Calculated properties

SOGGA11 predicts that BeSiP2 (Pmn2_1, #31) has an average volume per atom of 16.5 Å³ per atom.
rev-vdW-DF2 predicts that a neutral O interstitial in LaCoGeN (P4/nmm) (32-atom cell) has a density of states within about 0.4 eV of the Fermi energy of 0.411 states/eV per atom.
hybrid DFT (HSE06) predicts that beryllium on the aluminum site in 211 MAX phase Nb2AlC (substituted fraction x = 1/8) has an energy of substitution of 1.37 eV.
DFT (r2SCAN) predicts that a (100)-oriented surface of Ta4Ga2C (Pbam, #55) (10.8 Å thick) has an electron work function of 4.24 eV.
hybrid DFT (HSE06) gives a (001)-oriented surface of LaAu4 (I4/mmm, #139) (4.8 Å thick) (remark: doubtful) a density of states within about 0.2 eV of the Fermi energy of 0.364 states/eV per atom.
r²SCAN+SOC gives Pb substituting for In in Mg3Au2In (Pmc21) (1 in 4) a density of states within about 0.4 eV of the Fermi energy of 0.287 states/eV per atom.
DFT (r2SCAN) gives iron on the iridium site in HfIrRhSn (I-4m2, #119) (20% Fe-doped) (remark: doubtful: the average over energy may be far from the value at the Fermi level itself, and can even change the other way) a density of states within about 0.4 eV of the Fermi energy of 0.319 states/eV per atom.
r²SCAN+D3(BJ) gives phosphorus on the oxygen site (site 2 of 3) in NaLi2AsO4 (Pmn2_1, #31) (substituted fraction x = 1/16) (remark: doubtful: it includes the strain energy of another functional's geometry) an energy of substitution of 5.64 eV.
r²SCAN+rVV10+SOC gives gallium on the aluminum site in Cu2ZnAlSe4 (I-42m, #121) (substituted fraction x = 1/4) a density of states within about 0.4 eV of the Fermi energy of 0.485 states/eV per atom.
DFT (r2SCAN) predicts that a neutral native rhodium interstitial in La4Rh3 (I-43d, #220) (cell size N_atoms = 28) (remark: doubtful: the average over energy may be far from the value at the Fermi level itself, and can even change the other way) has a density of states within about 0.4 eV of the Fermi energy of 0.567 states/eV per atom.
hybrid DFT (HSE06) gives a neutral missing fluorine atom (site 2 of 2) in Li2PbF6 (R3, #146) (cell size N_atoms = 36) a mean outward NN displacement Δr around the defect of 0.162 Å and a maximum host-atom displacement Δr_max of 0.358 Å.
DFT-PBEsol gives a (0001) film of HfTa2Nb2 (about 10 Å thick (on the ordered crystal's own axes), with V for the outermost Ta) a magnetic moment per atom of 0.30 μB per atom.
PET-MAD-S 1.6 (machine-learned potential) predicts that Cu2ZnSnSeSTe2 (Cm, #8) has an energy relative to the composition-weighted average of Cu2ZnSnSe2Te2 and Cu2ZnSnS2Te2 in their Fmm2 forms of -1.513 meV atom⁻¹.
DFT (r2SCAN) predicts that a (100)-oriented surface of In3PAs2 (Imm2, #44) (4.3 Å thick) has an IP of 5.42 eV.
HISS gives scandium on the zirconium site in ZrNbCu2Si4 (P4mm, #99) (substituted fraction x = 1/4) a density of states within about 0.4 eV of the Fermi energy of 0.175 states/eV per atom.
PET-OMat-S (machine-learned potential) predicts that a neutral Ga vacancy (site 1 of 3) in Ba2Ga3Si (P-6m2) (24-atom cell, from the pure elements) has a ΔEf of 1.41 eV.
DFT (LDA) predicts that a (001)-oriented surface of Y2Ge3 (Immm, #71) (12.5 Å thick) has an electron work function of 2.47 eV.
r²SCAN+D3(BJ)-ATM gives lanthanum on the tantalum site in rhombohedral double perovskite Ba2BiTaO6 (substituted fraction x = 1/4) an energy of substitution of 3.82 eV.
MGGAC gives a sheet of Nb2CSe2 (R-3m) (2 layers) (remark: doubtful: the differences between the cells may be largely numerical noise or rounding) an electron work function of 5.50 eV.
r²SCAN+rVV10 gives a neutral missing zirconium atom in Zr3MnAl3Si2 (P-62m, #189) (relative to the pure elements, supercell of 27 atoms) a ΔEf of 2.49 eV.
rVV10 predicts that Ga5Al3Se4S4 (P3m1) has a computed largest energy gap near the Fermi level of 0.722 eV and a computed energy gap between occupied and unoccupied states of 0.722 eV.
DFT (r2SCAN) gives a (101)-oriented surface of MoPt (P4/mmm, #123) (11.3 Å thick) an average nearest-neighbor distance ⟨dNN⟩ of 2.679 Å, a slab thickness between the outermost nuclei of 9.023 Å and a separation of the closest pair of atoms of 2.650 Å.
HSE12s gives Pb4SnSe4Te (Cm, #8) a computed band gap of 0.56 eV. As measured, Pb4SnSe4Te (alloy, Fm-3m) has a band gap of 0.14 eV (300 K, handbook value).
hybrid DFT (HSE06) predicts that the (001) surface of ZrTa5Mo6 (Immm) (13.6 Å film) has an electron work function of 4.80 eV.
DFT (r2SCAN) predicts that lithium on the cobalt site in L21 MnCo2Ge (substituted fraction x = 1/16) (remark: doubtful: the average over energy may be far from the value at the Fermi level itself, and can even change the other way) has a near-EF spin polarization of 32.03 %.
SCAN+rVV10 gives a (100)-oriented surface of Ga3NAsSb (Imm2, #44) (7.5 Å thick) a density of states within about 0.2 eV of the Fermi energy of 0.133 states/eV per atom.
DFT (r2SCAN) predicts that a (001)-oriented surface of V4AlSe8 (F-43m, #216) (15.1 Å thick) has an average nearest-neighbor distance ⟨dNN⟩ of 2.416 Å, a slab thickness between the outermost nuclei of 13.38 Å and a separation of the closest pair of atoms of 2.335 Å.
r²SCAN+rVV10 gives LaYAl2 (P4/mmm) a density of states within about 0.2 eV of the Fermi energy of 0.392 states/eV per atom and a ⟨vF⟩ of 5.047 10⁵ m/s.
DFT (r2SCAN) gives a (100)-oriented surface of BaAgBi (P4/nmm, #129) (5.0 Å thick) a γ_surf of 0.56 J/m2.
PET-OMAD-S (machine-learned potential) gives α-NaAlH4 an average volume per atom of 11.0 Å³ per atom. As measured, NaAlH4 (I41/a) has a volume of 11.92 Å³/atom (diffraction).
hybrid DFT (HSE06) predicts that a neutral missing tin atom (site 2 of 2) in Cd3ZnSn2O8 (Pm, #6) (relative to the pure elements, supercell of 28 atoms) (remark: doubtful: it includes the strain energy of another functional's geometry) has a ΔEf of 11.66 eV.
HISS predicts that RbNbAsO5Cl (P4/nmm) has a computed largest energy gap near the Fermi level of 5.758 eV and a computed energy gap between occupied and unoccupied states of 5.758 eV.